Calculated properties

Formula; Space group; System; Method; Remark; Formation energy [eV/atom]; experiment
PbHfO3; Amm2, orthorhombic; -; r²SCAN; -; -2.86; -
BaAg2SbAs; P4/mmm, tetragonal; 2/2 superlattice; PBEsol; -; -0.50; -
Sc2Te3; I41md, tetragonal; -; HSE06; -; -1.12; -
L12 PtCu3; -; -; RPA@PBEsol; doubtful: it includes the strain energy of another functional's geometry; -0.15; formation enthalpy -0.112 eV per atom
NbTiMoCo; P4mm, tetragonal; -; r2SCAN-L; doubtful: it includes the strain energy of another functional's geometry; -0.14; -
Ca2Rh2SiGeN2; P4mm, tetragonal; 1/1 superlattice; PET-OMat-S (machine-learned potential); -; -0.91; -
ordered InSe0.5S0.5; P4/nmm, tetragonal; 2/2 superlattice; r²SCAN; -; -0.55; -
TiHfCN; C2/m; -; HSE06; doubtful: it includes the strain energy of another functional's geometry; -1.43; -
BaSrMg2P2H2; P3m1, trigonal; 1/1 superlattice; LDA; doubtful: it includes the strain energy of another functional's geometry; -0.94; -
MgZnC3; P2/c; 2 + 2 superlattice; vdW-DF2; -; 0.10; -
NbMoCN; P-6m2, hexagonal; 4/4 superlattice; r²SCAN; -; -0.52; -
V2RuPt; Pmmm, orthorhombic; 2/2 superlattice; PBEsol; -; -0.35; -